Q: What does DFT (PBE) give for TiNb$_{2}$CN$_{2}$ (I4mm, #107)?
A: The volume is 10.6 A^3/atom.

Task: estimate the PET-OMAD-S (machine-learned potential) result for phenacite-type Ge$_{3}$N$_{4}$ ((0001) in-plane biaxial strain of +1%).
Answer: volume 12.6 A^3/atom

Q: What does DFT (PBE) give for alpha-CsPbI3 (Pm-3m)?
A: The volume is 52.4 A^3/atom.
In experiments on CsPbI3 (Pnma), the volume is 44.39 Å³/atom (293 K, diffraction).

Q: What does r2SCAN+rVV10 give for TaNbC2 (P-6m2) (at 3 GPa)?
A: The volume is 11.1 A^3/atom.

Task: estimate the DFT-LDA result for Sc$_{2}$InGaS$_{6}$ (R3, #146).
Answer: volume 20.0 A^3/atom

Task: estimate the DFT (PBEsol) result for NaCl-type AgF.
Answer: volume 14.6 A^3/atom
Experiment gives it a volume of 14.89 Å³/atom (diffraction).

Q: What does PBE+D3 give for SO2 (Pmc21)?
A: The volume is 15.0 A^3/atom.
In experiments on SO2 (Aea2), the volume is 18.45 Å³/atom (143 K, diffraction).

Q: What does DFT (PBEsol) give for MgGa2S2Se2 (C2)?
A: The volume is 23.3 A^3/atom.

Task: estimate the PBE+U result for Gd$_{2}$AuGeSi$_{2}$ (Fmmm, #69).
Answer: volume 20.9 A^3/atom

Q: What does r2SCAN meta-GGA give for Li$_{3}$Fe$_{3}$PdO$_{8}$ (R$\bar{3}$m, #166) ((0001) in-plane biaxial strain of -0.8%)?
A: The volume is 9.7 A^3/atom.

Task: estimate the DFT (PBEsol) result for Ag$_{4}$S$_{3}$ (R$\bar{3}$m, #166).
Answer: volume 18.0 A^3/atom

Q: What does DFT (PBEsol) give for Cs$_{2}$AgBiBr$_{6}$ double perovskite (under uniaxial strain of -1.5% in the [111] direction)?
A: The volume is 34.9 A^3/atom.

Task: estimate the DFT (PBEsol) result for PtCoOSe (R3m, #160) ((0001) in-plane biaxial strain of -0.8%).
Answer: volume 13.3 A^3/atom

Q: What does DFT (PBEsol) give for RuIrO$_{4}$ (Cmmm, #65) ((010) in-plane biaxial strain of -1.6%)?
A: The volume is 10.2 A^3/atom.

Q: What does PET-OMat-S (machine-learned potential) give for Cd3Ta (I4/mmm) (at 8 GPa)?
A: The volume is 18.9 A^3/atom.

Task: estimate the PET-OMAD-S (machine-learned potential) result for Sr$_{3}$In (Fm$\bar{3}$m, #225).
Answer: volume 38.1 A^3/atom

Q: What does DFT (PBE) give for Ti$_{4}$N$_{4}$SO (Cm, #8)?
A: The volume is 17.1 A^3/atom.

Q: What does optB88-vdW give for Zn4As2Se (P-6m2)?
A: The volume is 25.1 A^3/atom.

Task: estimate the r2SCAN meta-GGA result for MnSe (P6$_{3}$/mmc, #194) (pressurized to 16 GPa) (remark: not the ground state; doubtful: it relaxed to a cell whose proportions differ from the given one's by over 8%).
Answer: volume 16.9 A^3/atom
As measured, MnSe (P63mc) at ambient pressure has a volume of 24.70 Å³/atom (diffraction).

Q: What does PET-OMat-S (machine-learned potential) give for D023 ZrAl$_{3}$ (I4/mmm, #139)?
A: The volume is 17.5 A^3/atom.
When ZrAl3 (I4/mmm) is measured, the volume is 17.26 Å³/atom (diffraction).

Q: What does DFT (PBEsol) give for LiCu$_{7}$O$_{4}$ (C2/m, #12)?
A: The volume is 12.4 A^3/atom.

Task: estimate the PET-OMat-S (machine-learned potential) result for GaBP2 (P3m1).
Answer: volume 16.0 A^3/atom

Q: What does DFT (PBE) give for AuIn$_{2}$Sb$_{2}$ (P$\bar{3}$m1, #164)?
A: The volume is 25.8 A^3/atom.

Q: What does GFN1-xTB (tight binding) give for wurtzite GaP?
A: The volume is 22.5 A^3/atom.
Measurements on GaP (F-43m) find a volume of 20.24 Å³/atom (diffraction).

Q: What does PBE+D4 give for GaAlO$_{3}$ (R3m, #160) ((0001) in-plane biaxial strain of +1%)?
A: The volume is 10.0 A^3/atom.

Q: What does GFN1-xTB (tight binding) give for 2H-AlP?
A: The volume is 21.5 A^3/atom.

Q: What does PW91 give for Nb2InC MAX phase (P63/mmc)?
A: The volume is 16.0 A^3/atom.

Task: estimate the MACE-MPA-0 (machine-learned potential) result for InGa$_{3}$N$_{2}$As$_{2}$ (Pm, #6) (under uniaxial strain of +0.5% in the [010] direction).
Answer: volume 18.4 A^3/atom

Q: What does PET-OMAD-S (machine-learned potential) give for Ga$_{2}$NP (P3m1, #156) ((0001) in-plane biaxial strain of +1%)?
A: The volume is 15.7 A^3/atom.

Task: estimate the PW91 result for Co3Fe (Pm-3m).
Answer: volume 11.2 A^3/atom

Q: What does CHGNet 0.3.0 (machine-learned potential) give for Hf2Ag (I4/mmm) (-1.5% biaxial strain in the (001) plane) (remark: doubtful: it relaxed to a cell whose proportions differ from the given one's by over 8%)?
A: The volume is 20.4 A^3/atom.

Q: What does DFT (PBE) give for Mn$_{3}$NiCu$_{2}$Al$_{6}$ (P2/m, #10) (pressurized to 4.5 GPa)?
A: The volume is 12.6 A^3/atom.